Simulation summary

SrCa<sub>3</sub>Ag<sub>6</sub>In<sub>2</sub> (space group R3m, rhombohedral)
functional: optB88-vdW
cell volume per atom: 23.5 Å³ per atom

rutile SnO2 (space group P42/mnm)
functional: G0W0+BSE
n<sub>BSE</sub>(589 nm): 2.063
observed: refractive index 1.996 (tetragonal, at 589 nm)

Ba2RuGaO6 (space group Fm-3m)
functional: HSE06
remark: not the ground state
total magnetic moment per atom: 0.30 μB per atom

Nb<sub>2</sub>Mo<sub>2</sub>CN<sub>3</sub> (space group P2/m, monoclinic)
functional: r²SCAN
calculated E<sub>g</sub>: 0.00 eV

Mn2Co3In (space group Cmmm)
functional: PBEsol
electronic DOS in a window of about ±0.2 eV centered on the Fermi energy: 0.645 states/eV per atom
spin polarisation in the vicinity of the Fermi level: 56.98 %
isotropic shear modulus μ (Hill approximation): 92.62 GPa
Hill-averaged Young's modulus: 240.1 GPa
highest spin magnetic moment among all atomic sites: 2.736 μB
Poisson's ratio (Hill): 0.296

ZrCu2Zn (space group Fm-3m)
functional: PBEsol
cell volume per atom: 14.4 Å³ per atom
observed: volume 14.75 Å³/atom (diffraction)

ZrAgInSn (space group Pmmm, orthorhombic)
functional: r²SCAN
electronic DOS in a window of about ±0.2 eV centered on the Fermi energy: 0.345 states/eV per atom
Fermi velocity averaged over the Fermi surface: 6.519 10⁵ m/s
directionally averaged bare plasma frequency: 5.155 eV
ρ<sub>0λ</sub> averaged over transport directions: 15.66 10⁻¹⁶ Ω m²

W<sub>6</sub>MoRh (space group Cmmm, orthorhombic)
functional: PBEsol
lowest zone-centre optic mode frequency (negative when imaginary): -33.75 cm^-1

ruthenium oxide (RuO<sub>2</sub>) (space group Pa-3, cubic)
functional: PBEsol+DMFT
largest persistent d-electron local moment in the paramagnet: 0.539 μB
largest instantaneous d-electron local moment: 1.677 μB
quasiparticle mass renormalization: 1.686

Sr2ScSbO6 (space group I4/m), -0.8% biaxial strain in the (110) plane
functional: r²SCAN
ε(0): 19.4
observed: unstrained Sr2ScSbO6 (tetragonal): static permittivity 12.5 (at 1 MHz)

MoRh2Zn (space group P4/mmm)
functional: PET-MAD-S 1.6 (machine-learned potential)
remark: without LO-TO splitting
highest Γ-point phonon frequency: 229 cm^-1

double perovskite Ba<sub>2</sub>ErSbO<sub>6</sub>
functional: sX-LDA
highest spin magnetic moment among all atomic sites: 2.926 μB

Ta<sub>2</sub>Se (space group P4/nmm, tetragonal), +3% biaxial strain in the (001) plane
functional: HISS
electronic DOS in a window of about ±0.2 eV centered on the Fermi energy: 0.448 states/eV per atom

YSrB2O6 (space group R-3, No. 148)
functional: HISS
bulk modulus B<sub>0</sub>: 92 GPa

ZrMo2O8 (space group Pmn21)
functional: DD-RSH-CAM
calculated min. direct gap: 6.578 eV

Zr<sub>3</sub>Ti<sub>3</sub>Si<sub>2</sub>P (space group P-62m, hexagonal)
functional: r2SCAN+SOC
ΔH<sub>f</sub>: -1.02 eV atom⁻¹

Pt<sub>2</sub>Ge<sub>3</sub>S<sub>2</sub>Se<sub>3</sub> (space group R3m, rhombohedral), at 0.5 GPa
functional: HSE06
electronic DOS in a window of about ±0.2 eV centered on the Fermi energy: 0.213 states/eV per atom

Al<sub>3</sub>BP<sub>3</sub>As (space group Pmm2, orthorhombic), +1.5% biaxial strain in the (001) plane, other dimensions held
functional: PBEsol
remark: doubtful
mean high-frequency relative permittivity: 9.852
long-wavelength refractive index n<sub>∞</sub> averaged over polarisation directions: 3.139

carbon (C) (space group R-3m, rhombohedral), +3.6% uniaxial strain along [0001], other dimensions held
functional: r2SCAN+rVV10
mean nearest-neighbour (NN) spacing: 1.418 angstrom
minimum first-shell distance around C: 1.418 angstrom
longest C–neighbour distance in the first coordination sphere: 1.418 angstrom

NbMo<sub>2</sub>Pt (space group P4<sub>2</sub>/mmc, tetragonal)
functional: PBEsol
bulk modulus B<sub>0</sub>: 266 GPa

Li<sub>7</sub>AgO<sub>4</sub> (space group P-43m, cubic)
functional: MACE-MPA-0 (machine-learned potential)
ω<sub>max</sub>(Γ) of the simulation cell: 580.3 cm^-1

Be<sub>2</sub>SnGeAs<sub>4</sub> (space group I-4, tetragonal), +2% biaxial strain in the (001) plane, other dimensions held
functional: HSE06
remark: without LO-TO splitting
highest Γ-point phonon frequency: 518 cm^-1

epsilon-indium monoselenide, +1.6% uniaxial strain along [0001]
functional: HSE06+D3
lattice parameter a: 4.025 angstrom
lattice parameter c: 17.39 angstrom
mass density: 5.277 g/cm^3
mean nearest-neighbour (NN) spacing: 2.640 angstrom
minimum first-shell distance around Se: 2.640 angstrom
longest Se–neighbour distance in the first coordination sphere: 2.640 angstrom
observed: unstrained InSe (P-6m2): a = 4.005, c = 16.64 Å (X-ray diffraction); unstrained InSe (phase not stated): density 5560 kg/m³

GaAlPSb (space group Pmm2, orthorhombic)
functional: B3LYP
cell volume per atom: 25.5 Å³ per atom

ZnCrF<sub>6</sub> (space group R-3, rhombohedral), +2.4% uniaxial strain along [0001], other dimensions held
functional: r²SCAN
remark: without LO-TO splitting
highest Γ-point phonon frequency: 638 cm^-1

B2 TiCo, +1% biaxial strain in the (110) plane
functional: PBEsol
lowest zone-centre optic mode frequency (negative when imaginary): 226.5 cm^-1

MgCdGe<sub>2</sub>P<sub>4</sub> (space group I-4, tetragonal)
functional: PBEsol+D3(BJ)
remark: doubtful: it includes the strain energy of another functional's geometry
MgGeP<sub>2</sub>–CdGeP<sub>2</sub> mixing energy (I-42d endmembers as reference): -1.134 meV/atom

Zr<sub>3</sub>S<sub>4</sub>Te<sub>2</sub> (space group P-3m1, trigonal)
functional: r2SCAN+rVV10
remark: without LO-TO splitting
highest Γ-point phonon frequency: 322 cm^-1

alpha-oxygen
functional: HSE06+D3(BJ)
lowest zone-centre optic mode frequency (negative when imaginary): 28.83 cm^-1

ordered InTe<sub>0.5</sub>S<sub>0.5</sub> (space group Pmn2<sub>1</sub>, orthorhombic)
functional: r²SCAN
remark: doubtful: it relaxed to a cell whose proportions differ from the given one's by over 8%
bulk modulus B<sub>0</sub>: 21 GPa

Na<sub>2</sub>CsNbO<sub>4</sub> (space group I-42m, tetragonal), -3% biaxial strain in the (001) plane
functional: r2SCAN+D3(BJ)
calculated min. direct gap: 4.554 eV

Ti3GaN (space group Pm-3m)
functional: vdW-DF3-opt1
cell volume per atom: 13.5 Å³ per atom